DFT results

Calculations on monoclinic GaAlO3 (C2/m) ((001) in-plane biaxial strain of +0.75%) with DFT-PBEsol (remark: doubtful) yield a strain normal to the (001) plane of -0.422 %.
With SevenNet-0 (machine-learned potential), we obtain for Ru6Ir (P-3m1) an elastic constant C44 of 36.60 GPa, a Poisson's ratio (Hill average) of 0.454, a longitudinal speed of sound in a polycrystal of 4.965 km/s, a transverse speed of sound in a polycrystal of 1.441 km/s and an elastic Debye temperature of 202.6 K.
Calculations on a 2D sheet of Mo2S3Se with DFT-PBEsol yield a calculated smallest direct gap of 1.737 eV.
With DFT-PBE, we obtain for MgZnSe2 (R3m) a formation energy of -0.97 eV/atom.
With GW (G0W0@PBE), we obtain for anatase TiO2 ((110) in-plane biaxial strain of +1%) a calculated smallest direct gap of 3.915 eV. Experimentally, unstrained TiO2 (anatase, I41/amd) has a smallest direct gap of 3.5 eV.
With DFT-PBEsol, we obtain for Li4Cu2AgAl (R-3m) a formation energy of -0.04 eV/atom.
With DFT-r2SCAN, we obtain for GeSi2 (P-3m1) a volume of 21.0 Å³/atom.
Calculations on ZnCr2O4 (I4_1/amd) with PET-OMat-S (machine-learned potential) (remark: doubtful) yield a volume of 10.9 Å³/atom. As measured, ZnCr2O4 (Fd-3m) has a volume of 10.32 Å³/atom (298 K, diffraction).
Calculations on TiSn2S3Se3 (P3m1) (-2.4% biaxial strain in the (0001) plane) with DFT-r2SCAN yield a density of states within about 0.2 eV of the Fermi level of 0.077 states/eV per atom.
With DFT-HSE06, we obtain for a 2D sheet of ZrSe2 (cell parameters taken from PtSe2) a calculated band gap of 0.90 eV.
Calculations on GaAlN2 (P3m1) with MACE-MPA-0 (machine-learned potential) yield an energy relative to the Pm structure of 3.92 meV/atom.
Calculations on MgHgTe2 (P3m1) with r²SCAN+D4 yield a shear modulus (Hill average) of 13.05 GPa, a Young's modulus (Hill average) of 35.31 GPa, an elastic constant C11 of 59.45 GPa, an elastic constant C12 of 34.60 GPa and an elastic constant C13 of 26.24 GPa.